DFT results

Compound; Symmetry; System; Functional; Remark; Result; observed
MoTa; Pm-3m; (111) surface; r²SCAN+rVV10; -; surface energy per unit area 3.6 J/m²; -
AlHg2AgTe4; I-42m; -; DFT-r2SCAN; -; calculated energy gap 0.5 eV; -
La4As2O; I4/mmm; -; r²SCAN+rVV10; -; "modulus of rigidity (G) 30 GPa; Young's modulus (Y) 81 GPa"; -
IrSnSe; P21; (10-1) surface; DFT-r2SCAN; -; surface energy per unit area 1.2 J/m²; -
Ni7Pt3; Pmm2; interstitial Ga; DFT-r2SCAN; with one Pt atom pushed out of its site, with the framework broken; binding energy of a single interstitial Ga atom -1.40 eV; -
Au3Ag2; P4/m; -; DFT-r2SCAN; -; magnetic moment per atom 0.0 μ_B/atom; -
Sc2Ge2O7; Fd-3m; Mo on Sc's site; the study of a defect in HSE06 (with r²SCAN's lattice and size correction); -; "EC − ED (HSE06) 1.84 eV; defect acceptor charge transition level (CTL) relative to EV from the HSE06 hybrid functional 4.42 eV; depth of the deepest CTL from the closest band edge (HSE06 hybrid functional) 1.84 eV"; -
Nb5C4; I4/m; -; DFT-r2SCAN; -; formation enthalpy -0.7 eV per atom; -
thiogallate-type cadmium thioaluminate; -; -; derived from HSE06, and from the study of self-trapping (r²SCAN, with the carrier's self-interaction removed), with any spin-orbit correction; -; calculated energy gap, corrected for any spin-orbit coupling, minus the depth of the self-trapped hole (STH) state measured from the VBM 2.58 eV; -
Al2La5; C2/c; (010) surface; DFT-r2SCAN; -; surface energy per unit area 0.8 J/m²; -
IrGe; Pnma; -; DFT-PBEsol; -; formation enthalpy -0.3 eV per atom; formation enthalpy = -66.21 kJ/mol, or -0.3431 eV/atom (direct synthesis calorimetry)
Cu8Si; Cmcm; -; DFT-r2SCAN; -; "density 8.62 g/cc; energy relative to competing phases 9 meV per atom; E_coh 4.02 eV per atom; electronic density of states at the Fermi level N(EF) 0.25 per eV per atom"; -
alpha-CuV2O6; P-1; double counting: following, kelvin: 600; r²SCAN+DMFT at 600 K; -; smaller of the magnetic-ion shares of the valence and conduction band edge states in DMFT, taken as 0 when no gap exists or a wide band sets it 47 %; -
Ga4AsSe3; I4/mmm; -; r²SCAN+rVV10; -; bulk modulus B0 75 GPa; -
Sn3Zr5; P63/mcm; -; DFT-r2SCAN; -; "elongation of the equilibrium crystal shape 1; flatness of the Wulff construction 1.08; surface area fraction of the dominant form on the equilibrium crystal shape 32 %; mean surface energy of the equilibrium morphology 1.612 J/m²; formation energy of a 5-nanometer particle -0.348 eV per atom; sphericity of the Wulff shape 0.96"; -
Sc4AsSe2; Cmcm; -; DFT-r2SCAN; -; "elongation of the equilibrium crystal shape 1.02; flatness of the Wulff construction 1.04; surface area fraction of the dominant form on the equilibrium crystal shape 37 %; mean surface energy of the equilibrium morphology 0.802 J/m²; formation energy of a 5-nanometer particle -1.310 eV per atom; sphericity of the Wulff shape 0.91"; -